First-principles data

Formula & Space group & System & Method & Remark & Volume [Å^3/atom] & observed \\
\hline
Cd₂SSe & P4/mmm & - & LDA & - & 20.7 & - \\
W₄CoNi & R3̄m & - & PET-OMat-S (machine-learned potential) & - & 15.9 & - \\
monoclinic zirconia & - & - & PBE & - & 12.0 & volume = 11.72 Å³/atom (diffraction) \\
Sn3Si7 & R3m & - & GFN1-xTB (tight binding) & - & 25.0 & - \\
BaAg₂O₂ & I4₁/amd & (110) biaxial strain, ε = +1% & PET-OMat-S (machine-learned potential) & - & 19.5 & - \\
germanium diselenide (GeSe₂) & Ibam & - & r2SCAN+rVV10 & - & 29.1 & - \\
Tl2SrPbI6 & C2/m & - & PET-MAD-S 1.6 (machine-learned potential) & - & 43.0 & - \\
In₂Ga₂N₃As & R3m & - & r²SCAN & - & 16.4 & - \\
In₄AlP₃Sb₂ & Cm & - & PBEsol & - & 27.5 & - \\
Mn2PtPd & Pmmm & +2.4% uniaxial strain along [100] & PET-OMat-S (machine-learned potential) & doubtful: it relaxed to a cell whose proportions differ from the given one's by over 8% & 15.2 & - \\
ZrTi₃Si₃Ge & Pm & - & PBEsol & - & 15.5 & - \\
YTiO₃ & Pm3̄m & - & PBE & - & 11.7 & YTiO3 (Pnma): volume = 11.47 Å³/atom (127 K, diffraction) \\
TaNbAs₂ & Imm2 & - & PET-OMat-S (machine-learned potential) & - & 17.7 & - \\
IrPtGeSi & Pm & - & PBE & - & 15.6 & - \\
Ta₃CN₂ & P6̄m2 & - & MACE-MPA-0 (machine-learned potential) & - & 11.0 & - \\
Ti₄WC₅ & R3̄m & (0001) biaxial strain, ε = +1.6% & PBE & - & 10.5 & - \\